RhSn(011) (Pnma, #62)
functional: r2SCAN
work function Φ: 4.2 eV

Be3GeP2Te2 (P-4m2, #115), temperature: 300
functional: r2SCAN+rVV10
largest eigenvalue of κ_lat (r2SCAN, phonon BTE, T = 300 K): 63.10 W m-1 K-1
isotopically pure average lattice thermal conductivity at room temperature (r2SCAN, BTE): 74.01 W m-1 K-1
Γ_4ph/Γ_total of heat-carrying phonons at room temperature (r2SCAN, BTE): 7.0 %
r2SCAN BTE mean free path Λ50 at 50% thermal conductivity accumulation at room temperature: 155.6 nm
lattice contribution to the thermal conductivity along a at room temperature (Boltzmann transport, r2SCAN functional): 63.10 W m-1 K-1
b-axis κl at room temperature obtained by solving the BTE with the r²SCAN functional: 63.10 W m-1 K-1

chrysoberyl (beryllium aluminium oxide)
functional: r2SCAN
mean linear thermal expansion coefficient at room temperature within the full quasi-harmonic approximation (r2SCAN): 5.8 10⁻⁶/K
proportion of the positive part of the thermal expansion coefficient α at room temperature cancelled by phonons with Grüneisen parameter γ < 0, from the r2SCAN functional: 0.00 %
r2SCAN-calculated κph/CLTE at room temperature: 5.04 MW/m
experiment: linear thermal expansion coefficient 6.5 10⁻⁶/K (single crystal)

nitrosyl fluoroborate (Pnma, #62)
functional: HSE06
computed minimum direct band gap: 5.27 eV

nickelous oxide (Fm-3m, #225), temperature: 300
functional: Boltzmann equation in PET-OMat, on a structure that the potential relaxed and DFT didn't
remark: without scattering by spins
average κL at room temperature (MLIP, BTE): 32.55 W m-1 K-1
lattice thermal conductivity (LTC) along the highest-LTC direction, MLFF-based BTE, 300 K: 32.55 W m-1 K-1
κL along the lowest-κ direction at room temperature (MLIP, BTE): 32.55 W m-1 K-1
MLIP-based Boltzmann-transport lattice thermal conductivity anisotropy (highest/lowest direction) at room temperature: 1.00
Tr(κL)/3 of the isotope-pure crystal at room temperature from the phonon Boltzmann equation with an ML interatomic potential: 33.32 W m-1 K-1
lattice thermal conductivity along the a axis at room temperature from the Boltzmann transport equation with a machine learning interatomic potential: 32.55 W m-1 K-1
experiment: thermal conductivity 45 W/(m K) (298 K), thermal conductivity 30 W/(m K) (300 K)

disodium ditungstate (Pnma, #62)
functional: r2SCAN
remark: without LO-TO splitting
highest Γ-point phonon frequency: 971 cm⁻¹

Zr2Ru6B (Fm-3m, #225)
functional: PBEsol
net spin moment: 0.0 μ_B/atom

NaLaAl3Si5 (P3m1)
functional: r2SCAN
volume: 21 Å³ per atom

MgZr2N3 (P-3m1, #164)
functional: r2SCAN+rVV10, for the best-conducting or the mean polarisation
interband onset energy (interband ε₂ = 1, best-conducting or average polarisation): 1.38 eV

AgPbZrNbO6 (R3, #146)
functional: r2SCAN
shear modulus of elasticity: 57 GPa
elastic modulus (E): 149 GPa

Nd2PdPtO5 (P2/m)
functional: r2SCAN
volume: 14 Å³ per atom

Ag2InGaTe2Se2 (P1), (111) surface
functional: r2SCAN
E_surf: 0.3 J/m^2

ScZr3MoTc7 (Pmm2)
functional: r2SCAN
crystal density: 9.26 g/cm³
ΔE vs. competing phases: 77 meV atom⁻¹
cohesive energy Ec: 6.14 eV/atom
electronic density of states at the Fermi level N(EF): 0.56 per eV per atom

Hf3V4O16 (P-1, #2)
functional: r2SCAN+U
computed Eg: 2.7 eV

Ca6La6ScGa12Hf6SbO48 (R-3), (02-21) surface
functional: r2SCAN
E_surf: 1.4 J/m^2

scandium oxide fluoride (P21/m, #11), temperature: 300
functional: Boltzmann equation in the hybrid HSE06
orientationally averaged κph at room temperature from the BTE with HSE06 force constants: 9.32 W m-1 K-1
smallest eigenvalue of κ_lat (HSE06, phonon BTE, T = 300 K): 8.06 W m-1 K-1
max-to-min anisotropy ratio of the phonon thermal conductivity at room temperature from HSE06 BTE calculations: 1.24
mean ratio of phonon linewidth to phonon frequency at room temperature from the Boltzmann equation with HSE06 force constants: 2.94 %
wave-like tunneling fraction of κL at room temperature from the Boltzmann transport equation with HSE06: 4.46 %

Pb7Bi4Se13 (C2/m, #12)
functional: HSE06
computed minimum direct band gap: 0.95 eV
experiment: band gap 0.29 eV (monoclinic)

Sc2Ir5Ge (Pbam, #55)
functional: a learned potential, on a structure that the potential relaxed and DFT didn't
MLIP-relaxed volume (no DFT relaxation): 14.84 Å³ per atom
MLIP formation energy (MLIP-relaxed structure, no DFT relaxation): -0.735 eV/atom
machine-learned force field energy above the hull of competing phases (MLFF-optimised geometry, not optimised by DFT): 7 meV atom⁻¹

NaSbTe2 (R-3m, #166)
functional: r2SCAN+rVV10
incompressibility: 34 GPa

magnesium boronitride (P4/mmm, #123)
functional: r2SCAN
shear modulus of elasticity: 60 GPa
elastic modulus (E): 154 GPa

copper tantalum telluride (Pc, #7)
functional: r2SCAN
remark: the magnetic order is undecided
net spin moment: 0.0 μ_B/atom

Mn2NH (R-3m)
functional: r2SCAN
ΔEf: -0.3 eV/atom

rock salt zirconium(III) nitride (Fm-3m, #225)
functional: PBEsol
300 K nanowire resistivity for a square cross section 8 nm on a side: 17.0 micro-ohm cm

Na3(CN2)(N3) (Pm-3m, #221)
functional: SCAN
volume: 13 Å³ per atom